DFT results

As measured, CdSe (wurtzite, P63mc) has a thermal conductivity of 0.09 W/(cm K) (300 K). According to PET-MAD-S 1.6 (machine-learned potential), zincblende CdSe has a direction-averaged lattice contribution to the thermal conductivity at 300 K of 9.677 W/mK and an average lattice thermal conductivity of the isotopically pure crystal at 300 K of 10.00 W/mK.
When unstrained SnO2 (P42/mnm) is measured, the electron mass is 0.3 m_e (density-of-states). According to LDA (VWN), rutile SnO2 (P4_2/mnm) (biaxially strained by -0.75% in the (001) plane) has an effective mass of electrons of 0.18 m_0.
According to DFT (PBEsol), HgZn2S3 (P3m1) (remark: doubtful) has an average high-frequency dielectric constant of 7.794 and a static refractive index n(0) averaged over directions of 2.792.
According to DFT (PBEsol), SrZnAsF (P4/nmm) has an atomic volume of 18.7 A^3/atom.
When LaNbO4 (C2/c) is measured, the optical gap is 4.35 eV (from a fit that allows for excitons, at an unstated temperature, by diffuse reflectance, on a powder). According to HSEsol, fergusonite LaNbO4 (C2/c) has a theoretical minimum vertical band gap of 5.288 eV.
At the GLLB-SC level, ordered Sc0.5Al0.5N (R-3m) (biaxially strained by -1.6% in the (0001) plane) shows a hole conductivity effective mass (directional harmonic mean) of 0.542 m_0.
As measured, CuScO2 (P63/mmc) has a = 3.216, c = 11.408 Å (50 K, diffraction). At the DFT (PBEsol) level, 2H-CuScO2 (P6_3/mmc) shows a ρ of 4.626 g/cm3, a nearest-neighbor distance averaged over all atoms of 1.890 Å, an a-axis lattice constant of 3.208 Å, a c-axis lattice parameter of 11.32 Å and an average Sc-site bond length (6 nearest neighbors) of 2.111 Å.
According to DFT (r2SCAN), Ge2Si (I4_1/amd) has an E_f of 0.02 eV/atom.
According to DFT (r2SCAN), rhombohedral GeTe (biaxially strained by -1% in the (0001) plane) has a theoretical minimum vertical band gap of 0.869 eV.
According to DFT (PBEsol), Zr3ScRu4 (Im-3m) has an average DOS within approximately ±0.4 eV of the Fermi level of 0.314 states/eV per atom, a G_H of 87.93 GPa, a modulus of elasticity (Hill average) of 228.7 GPa, a maximum phonon frequency at Γ (simulation cell) of 261.8 cm⁻¹, an alloy formation enthalpy from the Pm-3m parent compounds ZrRu and ScRu of -50.03 meV atom⁻¹ and a Poisson's ratio (Voigt–Reuss–Hill average) of 0.300.
At the DFT (PBEsol) level, pyrite-type PdAs2 shows an E_f of -0.34 eV/atom.
At the SCAN level, fluorite-type SrF2 (external pressure of 10 GPa) (remark: doubtful) shows a hole conductivity effective mass (directional harmonic mean) of 2.049 m_0.
At the HSE06@PBE level, GaB2N2P (I-4m2) shows a theoretical E_gap of 1.82 eV.
According to HSE06@PBE, CaCdC2O6 (R-3) has a theoretical minimum vertical band gap of 6.353 eV.
Experimentally, RbCl (Fm-3m) has a longitudinal speed of sound of 3.068 km/s (rock salt, 300 K, Hill average of single-crystal elastic constants, resonance), a transverse speed of sound of 1.658 km/s (isotropic speed) and a Debye temperature of 169 K (from elastic constants at 4.2 K). According to DFT (LDA), rocksalt RbCl has a v_L (polycrystal) of 3.367 km/s, an isotropic aggregate V_S of 1.780 km/s and a Θ_D (elastic) of 185.5 K.
According to GW (G0W0 from PBEsol), LiNbO2 (P6_3/mmc) (external pressure of 16 GPa) has a theoretical minimum vertical band gap of 2.546 eV.